orthorhombic As32Cd7Ge8In16Ir (Fmm2, #42); r²SCAN+rVV10; calculated band gap: 0.00 eV
tetragonal AgGaMg2S4 (I-42m, #121); HSE; calculated smallest valence-to-conduction band separation at the same k-point: 3.33 eV
Ni7SnTa16O48 (P-1); r²SCAN+U; bulk modulus K: 187 GPa
tetragonal AlIn3P4 (I-42m, #121); HSE; calculated smallest valence-to-conduction band separation at the same k-point: 2.05 eV; vs experiment: AlIn3P4 (alloy, P63mc): band gap 2.05 eV (nanostructure, 300 K, cathodoluminescence)
thortveitite-type O7Sc2Si2; r²SCAN+rVV10; shear modulus: 78 GPa; elastic modulus: 205 GPa; vs experiment: Young's modulus 229 GPa (beta (type C), ceramic, 300 K, nanoindentation)
Ca3Pt2Al3 (Cmcm); r²SCAN; formation enthalpy: -0.84 eV atom⁻¹
Zr3S4 (Cmmm); r²SCAN; volume per atom: 19.7 Å³/atom
triclinic Ag16Ge7Hg8O32Ru (P1, #1); r²SCAN; formation enthalpy: -0.74 eV atom⁻¹
Zr5O2N5 (C2/m), neutral N vacancy; r²SCAN; vacancy-induced change in total magnetic moment: 0.00 μ_B
tetragonal HfSeTa (P4/nmm, #129); r²SCAN+rVV10; magnetization M: 0.00 Bohr magnetons per atom
rhombohedral Al3Ca2Sn (R-3m, #166), (10-17) surface; r²SCAN; surface energy per unit area: 0.79 J/m²
cubic VW3 (Fm-3m, #225), (110) surface; r²SCAN; surface energy per unit area: 3.44 J/m²
rhombohedral AlS (R3m, #160); HSE; calculated band gap: 2.20 eV
trigonal CuS2Sc (P3m1, #156), temperature: 300; self-consistent phonons (a learned potential corrected by r²SCAN, on DFT's structure as the potential relaxed it when warm); lowest static phonon frequency in the supercell at 300 K (SCPH, r2SCAN-corrected potential): 47 cm-1; SCPH static frequency of the lowest cell-doubling phonon at 300 K with an r2SCAN-corrected MLIP: 47 cm-1; lowest static optical phonon frequency at Γ (SCPH, r²SCAN-corrected potential, 300 K): 91 cm-1; static frequency of the softest zone-centre optic mode, when that mode is polar, from SCPH at 300 K using an r²SCAN-corrected interatomic potential: 91 cm-1; σ^A (300 K, SCPH, r²SCAN-corrected MLIP, incl. zero-point motion): 0.30; equilibrium volume at 300 K (SCPH, r2SCAN-corrected MLIP): 18.36 Å³/atom; vs experiment: volume 18.40 Å³/atom (diffraction)
orthorhombic Ge3SiTi2 (Pmma, #51); GGA-PBEsol; volume per atom: 15.2 Å³/atom
monoclinic CdCu2S3SeSn (Cm, #8); r²SCAN; formation enthalpy: -0.51 eV atom⁻¹